First-principles data

## rock-salt NaCl (Fm-3m), -1.5% uniaxial strain along [111]
HSE06@PBE results
calculated smallest direct gap: 6.465 eV
measured: unstrained NaCl (Fm-3m): band gap = 8.7 eV (single crystal, direct)

## 10H-SZn, initially P63mc
WC results
calculated smallest direct gap: 2.248 eV
measured: SZn (zinc blende, F-43m): band gap = 3.68 eV (direct, bulk)

## cubic HfO<sub>3</sub>Sr
GW (G0W0@PBE) results
calculated smallest direct gap: 5.748 eV
measured: HfO3Sr (Pnma): band gap = 6.1 eV (film, spectroscopic ellipsometry)

## Sc8AlInN10 (R-3m), at 9 GPa
DFT (PBE) results
calculated smallest direct gap: 1.108 eV

## AsB<sub>2</sub>GaN<sub>2</sub> (Cm, no. 8), under biaxial strain of +1.2% in the (001) plane
DFT-LDA results
calculated smallest direct gap: 0.941 eV

## Ga2Al2PAs3 (P-4m2)
GW (G0W0@PBE) results
calculated smallest direct gap: 1.862 eV

## O<sub>6</sub>Si<sub>2</sub>Sn (C2, no. 5), fixed TiSi<sub>2</sub>O<sub>6</sub> cell
GW (G0W0@PBE) results
calculated smallest direct gap: 6.365 eV

## titanium bromide (TiBr<sub>4</sub>) (C2/c, no. 15), (001) in-plane biaxial strain of +2.4%, no out-of-plane cell relaxation
PBE+D3(BJ) results
calculated smallest direct gap: 1.846 eV

## ordered Ga<sub>0.5</sub>Al<sub>0.5</sub>N (P3m1, no. 156), +2% strain along [1-100], no Poisson relaxation
AM05 results
calculated smallest direct gap: 2.492 eV

## Ga2AlP3 (P3m1)
PBE0@PBE results
calculated smallest direct gap: 3.508 eV

## β-quartz O<sub>2</sub>Si
PBE0@PBE results
calculated smallest direct gap: 8.488 eV
measured: O2Si (P42/mnm): optical gap = 8.75 eV (single crystal, 290 K, optical absorption threshold)

## CdS<sub>3</sub>SeZn<sub>3</sub> (Pm, no. 6), under biaxial strain of +0.5% in the (001) plane
DFT (PBEsol) results
calculated smallest direct gap: 1.493 eV

## wurtzite AlAs
hybrid DFT (HSE06) results
calculated smallest direct gap: 2.488 eV
measured: AlAs (F-43m): smallest direct gap = 3.13 eV

## Al2PSb (P-4m2), +1.2% shear strain between [110] and [001]
HSE06@PBE results
calculated smallest direct gap: 1.224 eV

## ordered In<sub>0.25</sub>Ga<sub>0.75</sub>N (P3m1, no. 156)
DFT (r2SCAN) results
calculated smallest direct gap: 1.042 eV
measured: In0.25Ga0.75N (alloy, P63mc): band gap = 2.55 eV (film, 105 nm, 295 K, optical transmission)

## aluminum nitride (AlN) (F-43m, no. 216)
DFT (PBE) results
calculated smallest direct gap: 4.198 eV
measured: AlN (F-43m): smallest direct gap = 5.93 eV (film, spectroscopic ellipsometry)

## ordered In<sub>0.5</sub>Al<sub>1.5</sub>O<sub>3</sub> (C2/m, no. 12)
PBE0@PBE results
calculated smallest direct gap: 5.772 eV

## β-Si3N4 (P63/m), -2.4% biaxial strain in the (0001) plane
HSE06@PBE results
calculated smallest direct gap: 5.673 eV
measured: unstrained Si3N4 (cubic spinel, Fd-3m): band gap = 4.8 eV (powder, soft X-ray absorption and emission spectroscopy)

## LiAlZr2Se6 (#25), at a pressure of 2 GPa
HSE06@PBE results
calculated smallest direct gap: 1.787 eV

## scandium indium gallium oxide (Sc<sub>2</sub>InGaO<sub>6</sub>) (P-6m2, no. 187), external pressure of 6 GPa
r2SCAN+rVV10 results
calculated smallest direct gap: 3.393 eV

## calcium cadmium oxide (Ca<sub>3</sub>CdO<sub>4</sub>) (Cmmm, no. 65), -1.5% axial strain in the [100] direction
HSE06@PBE results
calculated smallest direct gap: 4.545 eV

## ordered Si<sub>0.25</sub>Ge<sub>0.75</sub>O<sub>2</sub> (C2, no. 5), +2% axial strain in the [010] direction
GLLB-SC results
calculated smallest direct gap: 6.883 eV

## zincblende Si<sub>0.5</sub>Ge<sub>0.5</sub>
DFT (PBE) results
calculated smallest direct gap: 1.304 eV

## zincblende AlSb, +1% strain along [111], no Poisson relaxation
hybrid DFT (HSE06) results
calculated smallest direct gap: 2.220 eV
measured: unstrained AlSb (F-43m): smallest direct gap = 2.15 eV